yttrium zirconate (Y₂Zr₂O₇) [#2] was studied in r²SCAN, where its computed band gap equals 4.72 eV.
Within Boltzmann equation in the hybrid HSE06, MnRh2O4 [Fd-3m] (temperature: 300) (remark: without scattering by spins) is found to have a mean lattice thermal conductivity in HSE06 at 300 K of 54.8 W/(m K), a lattice thermal conductivity in its worst direction at 300 K by the Boltzmann equation in HSE06 of 54.76 W/(m K) and a ratio of the best direction's lattice thermal conductivity to the worst's at 300 K by the Boltzmann equation in HSE06 of 1.00.
Within r2SCAN+U, calcium yttrium iron oxide (Ca₂YFe₃O₉) [#14] is found to have a largest atomic moment of 3.78 μB, a magnetisation of 0.00 T and a lead of parallel spins over the best other order of -30 meV per magnetic atom.
Within r²SCAN, orthorhombic perovskite samarium scandate is found to have a volume of 12.7 Å³/atom. When it is measured, the volume is 12.70 Å³/atom (diffraction).